Sn$_{2}$Mg$_{2}$NaK$_{3}$ [Pm] was studied in DFT-HSE06, where its theoretical bandgap energy equals 0.31 eV.
Within DFT-HSE06, TiMnCoGe [F-43m] is found to have a theoretical bandgap energy of 1.21 eV.
Within DFT-HSE06, ZnN$_{2}$O$_{6}$ [Pa$\bar{3}$] is found to have a theoretical bandgap energy of 5.52 eV.
Within DFT-HSE06, C$_{24}$H$_{10}$Cr$_{2}$F$_{4}$O$_{10}$P$_{2}$ [P$\bar{1}$] is found to have a theoretical bandgap energy of 4.09 eV.
CsAcTiO4 [P21/m] was studied in DFT-HSE06, where its theoretical bandgap energy equals 5.57 eV.
BiAuSnTe3 [P21/m] was studied in DFT-HSE06, where its theoretical bandgap energy equals 0.88 eV.
RbPuGe2Cl8 [P-1] was studied in r2SCAN+U, where its theoretical bandgap energy equals 1.99 eV.
Within DFT-HSE06, MnSr$_{2}$As$_{2}$ [Cmc2$_{1}$] is found to have a theoretical bandgap energy of 1.67 eV.
Within DFT-HSE06, CsPuGeSe3 [P21/m] is found to have a theoretical bandgap energy of 1.23 eV.
Within DFT-r2SCAN, Ir$_{5}$RhMg$_{2}$B$_{2}$ [P4/mbm] is found to have a theoretical bandgap energy of 0.00 eV.
Np$_{3}$Li$_{2}$NaS$_{6}$ [C2/m] was studied in DFT-HSE06, where its theoretical bandgap energy equals 0.87 eV.
Y6Ge2TeS3 [C2/m] was studied in DFT-HSE06, where its theoretical bandgap energy equals 0.00 eV.
Within DFT-HSE06, Mn$_{5}$MgSe$_{6}$ [C2/m] is found to have a theoretical bandgap energy of 2.22 eV.
Ga$_{2}$Zn$_{2}$ScSr [P$\bar{3}$m1] was studied in DFT-r2SCAN, where its theoretical bandgap energy equals 0.00 eV.
EuB$_{2}$S$_{4}$ [P2$_{1}$/c] was studied in DFT-HSE06, where its theoretical bandgap energy equals 2.93 eV.
Within DFT-HSE06, Zn$_{2}$Tl$_{3}$NaF$_{8}$ [P$\bar{3}$m1] is found to have a theoretical bandgap energy of 5.07 eV.
Within DFT-HSE06, WMg$_{3}$N$_{4}$ [Pmn2$_{1}$] is found to have a theoretical bandgap energy of 4.83 eV.
Within DFT-HSE06, spinel Rh$_{2}$ZnO$_{4}$ is found to have a theoretical bandgap energy of 2.90 eV. In the lab, it shows a band gap of 2.2 eV (spinel, approximate).
C$_{14}$H$_{10}$BrNO$_{2}$ [P$\bar{1}$] was studied in DFT-HSE06, where its theoretical bandgap energy equals 4.54 eV.
CaPaWO6 [P-31c] was studied in DFT-HSE06, where its theoretical bandgap energy equals 1.24 eV.
LiFrTe [P4/nmm] was studied in DFT-HSE06, where its theoretical bandgap energy equals 2.66 eV.
CoCs$_{2}$Br$_{4}$Cl$_{2}$ [Immm] was studied in DFT-HSE06, where its theoretical bandgap energy equals 0.00 eV.
BaFe$_{2}$P$_{2}$O$_{8}$ [P1] was studied in GW (G₀W₀@HSE06), where its theoretical bandgap energy equals 4.79 eV. In the lab, BaFe2P2O8 (R-3) shows an optical gap of 1.5 eV (optical spectroscopy).
CrCoNiO$_{4}$ [P4$_{1}$] was studied in r2SCAN+U, where its theoretical bandgap energy equals 1.91 eV.
Within DFT-r2SCAN, CeLiPO [P4/nmm] is found to have a theoretical bandgap energy of 0.24 eV.
Within DFT-HSE06, TaSe$_{3}$ [P2$_{1}$/m] is found to have a theoretical bandgap energy of 0.00 eV.
RbYSe4 [P4/nbm] was studied in DFT-HSE06, where its theoretical bandgap energy equals 1.26 eV.
AmCm3V4O16 [C222] was studied in DFT-r2SCAN, where its theoretical bandgap energy equals 0.67 eV.
CaCuO2 [Cmmm] was studied in DFT-HSE06, where its theoretical bandgap energy equals 2.89 eV. Experiment gives CaCuO2 (P4/mmm) a band gap of 1.5 eV.
Within DFT-r2SCAN, Ir$_{3}$HfSc$_{2}$ [Cmmm] is found to have a theoretical bandgap energy of 0.00 eV.
Cm(IO$_{3}$)$_{3}$ [P2$_{1}$/c] was studied in DFT-HSE06, where its theoretical bandgap energy equals 4.84 eV.
Within r2SCAN+rVV10, La$_{5}$Sb$_{2}$ [C2/c] is found to have a theoretical bandgap energy of 0.00 eV.